Q: What does LDA give for Hg2Cd2MgTe5 in R3m (ε_biax = +2% in the (0001) plane, all other strains zero) (remark: doubtful: the gap is so narrow that the bands may be crossed or inverted)?
A: The calculated lowest direct band-gap energy E_dir is 0.026 eV.

Q: What does LDA give for YInSc3N5 in Imm2?
A: The electron effective mass is 0.29 m_e.

Q: What does r²SCAN give for InAsSnS in R3m?
A: The average volume per atom is 27.5 Å³/atom.

Q: What does HISS give for ordered Ge0.1Si0.9 in R3m?
A: The calculated bandgap is 1.33 eV.

Q: What does r²SCAN give for Ni2GeSi in Pmn21?
A: The average volume per atom is 12.6 Å³/atom.

Q: What does HSE give for NbTl3Se4 in I-43m?
A: The calculated lowest direct band-gap energy E_dir is 2.898 eV.

Q: What does GW (G₀W₀@r2SCAN) give for Ba3HfZr2O9 in P-3m1 (+2.25% shear strain between [0001] and [11-20])?
A: The calculated lowest direct band-gap energy E_dir is 5.063 eV.

Q: What does HSE give for LaPd2Al in R-3m?
A: The single-crystal elastic constant C13 is 62.65 GPa, the single-crystal elastic constant C33 is 111.6 GPa, the single-crystal elastic constant C44 is 24.23 GPa, the Voigt-Reuss-Hill Poisson ratio ν_VRH is 0.347, the v_L (polycrystal) is 4.114 km s⁻¹ and the aggregate shear-wave velocity V_S is 1.990 km s⁻¹.

Q: What does r²SCAN give for Sn2Si3Ge3 in Pm?
A: The calculated lowest direct band-gap energy E_dir is 0.224 eV.

Q: What does HSE give for Lu2AsBi in R-3m (under biaxial strain of -1.2% in the (0001) plane)?
A: The calculated bandgap is 0.00 eV.

Task: estimate the GGA-PBEsol result for PtIrSr2N2 in Pmmm.
Answer: density of states within about 0.4 eV of the Fermi energy 0.297 states/eV per atom

Q: What does GGA-PBEsol give for AgPdHfSi2 in I-4m2?
A: The density of states within about 0.2 eV of the Fermi energy is 0.292 states/eV per atom, the Voigt–Reuss–Hill shear modulus is 43.65 GPa, the Young's modulus (Voigt–Reuss–Hill average) is 120.3 GPa, the single-crystal elastic constant C11 is 185.0 GPa, the single-crystal elastic constant C12 is 160.7 GPa and the single-crystal elastic constant C13 is 133.2 GPa.

Q: What does PET-MAD-S 1.6 (machine-learned potential) give for Sn2Al3CuZr3 in P-62m?
A: The softest optical mode frequency at q = 0 (negative if unstable) is 84.37 cm⁻¹.

Q: What does HSEsol give for omega-titanium (+0.75% strain applied along the [0001] axis)?
A: The average volume per atom is 16.5 Å³/atom.
In the lab, unstrained Ti (P63/mmc) shows a volume of 17.64 Å³/atom (diffraction).

Q: What does r2SCAN+D4 give for HgCd2ZnS3Se in Pm?
A: The average volume per atom is 24.5 Å³/atom.

Q: What does PET-OMAD-S (machine-learned potential) give for CaSn in Cmcm?
A: The B_0 is 38 GPa.

Q: What does r²SCAN give for Ga2BNSb2 in Imm2 (remark: without LO-TO splitting)?
A: The highest-frequency Γ mode without LO–TO splitting is 862 cm⁻¹.

Task: estimate the HSE result for ZnCu2I3Cl in Cm.
Answer: calculated bandgap 2.78 eV

Task: estimate the GGA-PBEsol result for A15 Mo3Ge in Pm-3n.
Answer: ΔH_f -0.20 eV atom⁻¹
When it is measured, the formation enthalpy is -21 kJ/mol.

Task: estimate the r2SCAN0 result for ScAsO4 in P2/c.
Answer: calculated bandgap 5.74 eV

Task: estimate the r²SCAN result for Ga3In3P4Sb2 in P3m1 (+3% [11-20]/[1-100] shear strain).
Answer: energy relative to the unstrained structure 2.741 meV/atom and shear component of the stress tensor 1.132 GPa

Q: What does r²SCAN give for CsClF6 in R-3 (under biaxial strain of +1.6% in the (0001) plane)?
A: The softest optical mode frequency at q = 0 (negative if unstable) is 51.46 cm⁻¹, the orientationally averaged electronic relative permittivity ε_r,∞ is 2.372, the polarization-averaged long-wavelength refractive index is 1.540 and the linear birefringence (e-ray index minus o-ray index) is 0.022.

Q: What does GGA-PBEsol give for CGe2Si2 in R3m?
A: The ΔH_f is 0.39 eV atom⁻¹.

Q: What does GGA-PBEsol give for Si6GeCSn4 in C2 (+1.2% biaxial strain in the (001) plane)?
A: The density of states within about 0.4 eV of the Fermi energy is 0.164 states/eV per atom, the energy relative to the unstrained structure is 2.338 meV/atom and the mean in-plane stress (negative in compression) is 1.365 GPa.